Simulation summary

[r2SCAN+U] tetragonal ClF2Mo (space group I4_1/amd, No. 141): ΔHf = -2.3 eV atom⁻¹
[PBE] C40 VSi2 (space group P6422): ΔHf = -0.5 eV atom⁻¹; vs expt.: formation enthalpy -125.52 kJ/mol (298 K)
[r2SCAN] orthorhombic B2CoLu (space group Pnma, No. 62): ΔHf = -0.6 eV atom⁻¹
[r2SCAN] Sc2MnSi2 (space group P4/mbm): ΔHf = -0.7 eV atom⁻¹
[r2SCAN+rVV10] orthorhombic Cu2Se4Th (space group Cccm, No. 66): ΔHf = -0.9 eV atom⁻¹
[r2SCAN+rVV10] tetragonal MnO6OsSr2 (space group P4/mnc, No. 128): ΔHf = -2.4 eV atom⁻¹
[r2SCAN] trigonal Co2HNaO4 (space group P-3m1, No. 164), ISPIN = 1: ΔHf = -1.4 eV atom⁻¹
[r2SCAN] rhombohedral BCr2O6Sb (space group R3, No. 146): ΔHf = -2.2 eV atom⁻¹
[r2SCAN+U] tetragonal Cl4CuFe (space group I-4, No. 82): ΔHf = -0.9 eV atom⁻¹
[r2SCAN] cubic CuHf2Zn (space group Fm-3m, No. 225): ΔHf = -0.1 eV atom⁻¹
[r2SCAN] rhombohedral Cr2Fe2KSe5 (space group R3m, No. 160): ΔHf = -0.7 eV atom⁻¹
[r2SCAN+U] tetragonal CoLiNiO4 (space group P4_122, No. 91): ΔHf = -1.4 eV atom⁻¹
[r2SCAN] tetragonal Cu2O4TlV (space group P4_2/n, No. 86): ΔHf = -1.4 eV atom⁻¹
[r2SCAN+rVV10] monoclinic IrNa2O4 (space group C2/c, No. 15): ΔHf = -1.3 eV atom⁻¹
[r2SCAN+U] orthorhombic FeHoO3 (space group Pnma, No. 62): ΔHf = -2.9 eV atom⁻¹; vs expt.: formation enthalpy -1364 kJ/mol (298.15 K, solid-state electrochemical cells and DSC)
[r2SCAN] orthorhombic FeH7K2 (space group Imm2, No. 44), ISPIN = 1: ΔHf = 0.0 eV atom⁻¹